Calculated properties

* SnHfS<sub>4</sub> [P-4m2]: DFT (PBEsol) (remark: doubtful) electronic DOS in a window of about ±0.2 eV centered on the Fermi energy 0.104 states/eV per atom
* indium orthoniobate [C2/m]: DFT (PBEsol) calculated VBM–CBM gap 3.54 eV
* ScAlN2 [P4/mmm]: MACE-MPA-0 (machine-learned potential) elastic modulus C<sub>44</sub> 177.9 GPa
* GaInY<sub>2</sub>S<sub>6</sub> [P-6m2]: DFT (PBEsol) ΔH<sub>f</sub> -1.29 eV atom⁻¹
* Y3CF5 [P-62m]: HSE06@PBE calculated min. direct gap 2.302 eV
* TiLi<sub>8</sub>O<sub>6</sub> [P6<sub>3</sub>cm]: MACE-MPA-0+D3(BJ) (machine-learned potential) ΔH<sub>f</sub> -2.36 eV atom⁻¹
* ZrHf<sub>2</sub>C<sub>3</sub> [Cmcm], (001) biaxial strain, ε = -2.4%: PET-OMat-S (machine-learned potential) elastic strain energy 26.54 meV/atom, mean in-plane normal stress in the tension-positive convention -14.79 GPa
* SnSeTe [P3m1]: DFT (PBE) electronic DOS in a window of about ±0.2 eV centered on the Fermi energy 0.508 states/eV per atom, average v<sub>F</sub> 7.223 10⁵ m/s
* aluminum(III) oxide [R3m], (0001) biaxial strain, ε = +0.75%: r2SCAN meta-GGA (remark: without LO-TO splitting) highest optical phonon frequency at Γ 833 cm⁻¹ [observed: unstrained Al2O3 (corundum, R-3c): highest zone-centre phonon 751 cm⁻¹ (ceramic, Raman backscattering)]
* baddeleyite-type NbNO [P21/c], +1.5% uniaxial strain along [001]: DFT (PBE) distance from niobium to the furthest atom in its first coordination sphere 2.230 Å, avg. transverse strain ε<sub>T</sub> -0.328 %
* ReSSe [P-1], (001) biaxial strain, ε = +2%: PBE+D3(BJ) harmonic average of the effective mass of holes over crystal directions 0.740 m_e, elastic strain energy 12.18 meV/atom, mean in-plane normal stress in the tension-positive convention 5.053 GPa
* Al<sub>8</sub>P<sub>3</sub>As<sub>5</sub> [P2]: r2SCAN meta-GGA calculated density 3.234 g cm⁻³, average nearest-neighbor distance 2.405 Å, a-axis lattice constant 7.919 Å, lattice parameter b 5.597 Å, c-axis lattice parameter 8.849 Å, β angle of the conventional unit cell 116.6 degrees
* β-disodium disulfide, (11-20) biaxial strain, ε = -1.5%: HSE06@PBE calculated min. direct gap 2.368 eV
* PbCl2, sheet, +3% biaxial strain in its plane: DFT (PBEsol) elastic strain energy 5.601 meV/atom, mean in-plane 2D stress (positive = tensile) 0.614 N/m
* Al<sub>2</sub>AsP [P3m1]: GW (G₀W₀@LDA) calculated min. direct gap 2.337 eV
* beta-trisilicon tetranitride, at p = 2 GPa: GFN1-xTB (tight binding) calculated min. direct gap 5.271 eV [observed: Si3N4 (Fd-3m) at ambient pressure: band gap 4.85 eV (powder, soft X-ray emission and absorption)]
* InGaO3 [R32], +2.4% biaxial strain in the (0001) plane, other dimensions held: RPBE calculated min. direct gap 0.921 eV [observed: unstrained InGaO3 (β-Ga2O3 type, C2/m): band gap 3.3 eV (approximate)]
* GaBAsSb [R3m]: SevenNet-l3i5 (machine-learned potential) ΔH<sub>f</sub> 0.10 eV atom⁻¹
* Nb2CSi [R-3m]: SevenNet-0 (machine-learned potential) ΔH<sub>f</sub> -0.57 eV atom⁻¹
* Bi2TiFeO6 [Amm2]: HSE06 hybrid DFT maximum spin magnetic moment on a single atom 3.630 μB
* argutite (germanium(IV) oxide), (100) biaxial strain, ε = +2%: rigid-ion Morse (force field) mean atomic volume 9.6 A^3/atom [observed: unstrained GeO2 (P42/mnm): volume 9.23 Å³/atom (diffraction)]
* Ni<sub>5</sub>Co<sub>3</sub>Si<sub>8</sub> [Pm], uniaxially strained by +2% along [001]: GFN1-xTB (tight binding) mean atomic volume 13.2 A^3/atom
* zinc-blende gallium mononitride: DFT (PBE) ν (Hill average) 0.274, empirically estimated Vickers hardness 14.67 GPa, longitudinal sound speed in the polycrystalline material 7.395 km s⁻¹, isotropic aggregate V<sub>S</sub> 4.125 km s⁻¹, Debye temperature derived from elastic moduli 594.4 K [observed: Knoop hardness 1830 kgf/mm² (zincblende); GaN (P63mc): transverse speed of sound 4.444 km/s (single crystal, average of measured single-crystal elastic constants), Debye temperature 608 K; GaN (wurtzite, P63mc): Poisson's ratio 0.23, longitudinal speed of sound 8 km/s]
* FeNi<sub>3</sub> [R-3m]: DFT (PBE) calculated density 8.671 g cm⁻³, average nearest-neighbor distance 2.501 Å, a-axis lattice constant 2.501 Å, c-axis lattice parameter 24.59 Å, shortest Ni nearest-neighbor distance 2.501 Å
* zinc-blende ZnSe, +2% biaxial strain in (001), no Poisson relaxation: DFT (PBEsol) (remark: without LO-TO splitting) highest optical phonon frequency at Γ 195 cm⁻¹ [observed: unstrained ZnSe (zincblende, F-43m): highest zone-centre phonon 207 cm⁻¹ (Raman scattering)]
* NbRuO<sub>4</sub> [Cmmm], keeping the VNbO<sub>4</sub> lattice: revPBE electronic DOS in a window of about ±0.2 eV centered on the Fermi energy 0.514 states/eV per atom, DOS spin polarization near E<sub>F</sub> -36.32 %, maximum spin magnetic moment on a single atom 0.734 μB
* Ti<sub>2</sub>Hf [C2/m], uniaxially strained by +2.4% along [001]: DFT (PBE) distance from hafnium to the furthest atom in its first coordination sphere 3.139 Å, avg. transverse strain ε<sub>T</sub> -0.752 %
* PdPt<sub>2</sub>Ge<sub>2</sub> [Amm2], at p = 2.5 GPa: DFT-LDA electronic DOS in a window of about ±0.2 eV centered on the Fermi energy 0.402 states/eV per atom
* La2I3Br3 [P-6]: PET-MAD-S 1.6 (machine-learned potential) ΔH<sub>f</sub> -2.19 eV atom⁻¹
* ScCuS2 [P3m1], at 6 GPa: DFT (PBE) total (electronic + ionic) dielectric constant 18.8
* In<sub>5</sub>CuS<sub>4</sub>Se<sub>4</sub> [Cmm2]: PET-OMat-S+D3(BJ) (machine-learned potential) shear modulus (VRH average) 17.99 GPa, E<sub>VRH</sub> 46.13 GPa, ν (Hill average) 0.282, longitudinal sound speed in the polycrystalline material 3.452 km s⁻¹, isotropic aggregate V<sub>S</sub> 1.902 km s⁻¹, Debye temperature derived from elastic moduli 213.6 K
* C<sub>5</sub>Si [P3m1], +1.5% biaxial strain in (0001), no Poisson relaxation: non-SCC DFTB+LJ (tight binding) harmonic average of the effective mass of holes over crystal directions 0.508 m_e, elastic strain energy 6.138 meV/atom, mean in-plane normal stress in the tension-positive convention 8.171 GPa